Simulation summary

1. Al2Ga3As4Sb [R3m]: PET-OMAD-S (machine-learned potential) cell volume per atom 24 Å³/atom
2. Cu4ZrHfMg2 [P4/mmm]: DFT-r2SCAN cell volume per atom 16 Å³/atom
3. PdSrH2 [R-3m]: PET-OMat-S (machine-learned potential) cell volume per atom 18 Å³/atom
4. GaPbTlF6 [P3]: DFT-r2SCAN cell volume per atom 16 Å³/atom
5. Cd2MgTe3 [Pm]: DFT-PBEsol cell volume per atom 34 Å³/atom
6. Ga4P2AsSb [P3m1]: PET-OMat-S (machine-learned potential) cell volume per atom 24 Å³/atom
7. 3R-WS2 [R3m], at 2 GPa: HSE06+D3(BJ) cell volume per atom 16 Å³/atom [measured: WS2 (R3m) at ambient pressure: volume 17.74 Å³/atom (diffraction)]
8. SrO4 (strontium superoxide) [C2/c]: DFT-PBEsol cell volume per atom 12 Å³/atom
9. B2NP [P3m1], -1.5% biaxial strain in the (11-20) plane: WC cell volume per atom 9 Å³/atom
10. LiSeSbS [Pm]: PET-OMAD-S (machine-learned potential) cell volume per atom 22 Å³/atom
11. ScZrRuRh [F-43m]: revTPSS cell volume per atom 17 Å³/atom
12. Mn5As [Cmmm]: MACE-MPA-0 (machine-learned potential) cell volume per atom 12 Å³/atom
13. rock-salt gallium mononitride: DFT-r2SCAN cell volume per atom 9 Å³/atom [measured: GaN (P63mc): volume 11.52 Å³/atom (diffraction)]
14. NiO (nickelous oxide) [R-3m], -3% [1-100] uniaxial strain: PBEsol+U cell volume per atom 9 Å³/atom [measured: unstrained NiO (Fm-3m): volume 9.12 Å³/atom (diffraction)]
15. Pt (platinum) [R-3m]: r²SCAN+D3(BJ) cell volume per atom 15 Å³/atom [measured: Pt (Fm-3m): volume 15.09 Å³/atom (diffraction)]
16. Ga3ZrHf2 [Cmmm], (001) biaxial strain, ε = +1.5%: r²SCAN+SOC cell volume per atom 19 Å³/atom
17. HfVZnGa [F222]: DFT-r2SCAN cell volume per atom 16 Å³/atom
18. NiRuMo2 [Cmmm]: revTPSS cell volume per atom 14 Å³/atom
19. ScAgZnSn [Pmmm]: DFT-r2SCAN cell volume per atom 19 Å³/atom
20. Co3NiRu2Ta2 [C2/m]: r²SCAN+SOC cell volume per atom 13 Å³/atom
21. GaVZr [P4/nmm]: DFT-HSE06 cell volume per atom 17 Å³/atom
22. SnGaTi4 [P-6m2], (11-20) biaxial strain, ε = -4.5%: optB88-vdW cell volume per atom 16 Å³/atom
23. Au4MnHf [P4/mmm]: DFT-PBEsol cell volume per atom 17 Å³/atom
24. CuRhRuTa [Pmmm]: r²SCAN+rVV10 cell volume per atom 14 Å³/atom